Simulation summary

Formula & Space group & Case & Theory & Remark & Result & experiment \\
\hline
Cu$_{8}$In$_{6}$Sn$_{6}$BiSb$_{3}$ & Pm & - & r²SCAN & - & mean Sb–neighbor distance (4 nearest neighbors) 2.759 Å; mean Bi–neighbor distance (4 nearest neighbors) 2.846 Å & - \\
MgCd$_{2}$Sc$_{3}$Ta$_{3}$ & Fmm2 & - & PBEsol & - & mean Cd–neighbor distance (12 nearest neighbors) 3.085 Å & - \\
2H-NiBaO3 & P63/mmc, no. 194 & Mo substitutional on Ni, 25% Mo & PBEsol+SOC & - & total spin magnetic moment of the cell 1.997 Bohr magnetons; maximum local spin moment 1.357 Bohr magnetons; max. abs. orbital moment on a single atom 0.113 Bohr magnetons & - \\
TaW$_{3}$S$_{5}$Se$_{3}$ & P1 & - & N12 & - & D(E) averaged from about 0.4 eV below to about 0.4 eV above E$_{F}$ 0.271 states/eV per atom & - \\
YClBr$_{2}$ & C2/m & ultrathin sheet, 1 ML & rVV10 & - & ΔH$_{f}$ -2.23 eV per atom & - \\
CoNiB$_{2}$ & C2/m & - & LAK & - & D(E) averaged from about 0.4 eV below to about 0.4 eV above E$_{F}$ 0.409 states/eV per atom & - \\
Sr$_{3}$Rh$_{7}$Cu$_{2}$ & C2/m & - & r²SCAN & - & D(E) averaged from about 0.4 eV below to about 0.4 eV above E$_{F}$ 1.031 states/eV per atom & - \\
CaBiO2I & I4mm & - & MACE-MPA-0 (machine-learned potential) & - & ΔH$_{f}$ -1.98 eV per atom & - \\
Bi4SSe5 & Cm & - & HSE06+D3 & - & mean Se–neighbor distance (3 nearest neighbors) 2.925 Å & - \\
Cd$_{6}$SO$_{5}$ & R3 & - & r²SCAN & - & electron effective mass 0.08 m₀ & - \\
Zr$_{6}$BiSb & Pm$\bar{3}$ & Cd$_\text{Bi}$ defect, substitution level 1/4 & HSE06 & - & substitutional energy 0.82 eV & - \\
ordered Mg$_{0.5}$Zn$_{0.5}$O (010) surface & Pmc2$_{1}$ & d$_{slab}$ = 16.8 Å & WC & - & calculated E$_{g}$ 1.66 eV & Mg0.5Zn0.5O (alloy, P63mc): band gap = 4.5 eV (film) \\
Cs$_{2}$AgAuCl$_{2}$F$_{4}$ & Fmmm & - & OFR2 & - & calculated E$_{g}$ 0.78 eV & - \\
Ba2N2F & C2/c & - & r²SCAN & - & mean F–neighbor distance (6 nearest neighbors) 2.942 Å & - \\
Sc$_{3}$Ir$_{2}$Cu (110) surface & P4/mmm & d$_{slab}$ = 4.4 Å & BEEF-vdW & doubtful & D(E) averaged from about 0.2 eV below to about 0.2 eV above E$_{F}$ 0.686 states/eV per atom & - \\
Fe$_{3}$NiGa$_{12}$ & Amm2 & - & PBEsol & - & V/N 15.4 A^3/atom & - \\
Hg$_{2}$InSe (110) surface & C2/m & d$_{slab}$ = 3.9 Å & HISS & - & electron affinity 3.77 eV & - \\
TiIrCoAl & P4mm & neutral Co vacancy, 32-atom cell & HSE06 & - & spin polarization around the Fermi energy 75.94 %; maximum local spin moment 1.581 Bohr magnetons & - \\
CaIrNiP2 & I-4m2 & - & HSE06 & doubtful: it includes the strain energy of another functional's geometry & ΔH$_{f}$ -0.84 eV per atom & - \\
Ga5Al3As4Sb4 & Cm & Bi substituting for Sb (site 1 of 4), 1 in 8 & PBEsol+D3(BJ) & - & calculated energy of the lowest unoccupied state relative to the highest occupied state 0.022 eV & - \\
In$_{3}$Se$_{2}$S$_{2}$ (001) surface & C2/m & d$_{slab}$ = 13.3 Å & PET-OMat-S (machine-learned potential) & - & specific surface energy 0.16 J/m2 & - \\
Ir$_{8}$Pt (101) surface & I4/mmm & d$_{slab}$ = 6.9 Å & PBEsol & - & specific surface energy 3.20 J/m2 & - \\
Ti$_{2}$CoPd & P4/mmm & - & EAM (force field) & - & Voigt–Reuss–Hill shear modulus 36.36 GPa; Hill Young's modulus E$_{H}$ 100.1 GPa; elastic stiffness constant C$_{11}$ 176.4 GPa; elastic stiffness constant C$_{12}$ 92.18 GPa; elastic stiffness constant C$_{13}$ 135.0 GPa; elastic stiffness constant C$_{33}$ 156.5 GPa & - \\
YBiV$_{2}$O$_{8}$ & I$\bar{4}$m2 & - & r²SCAN & - & compression modulus 133 GPa & - \\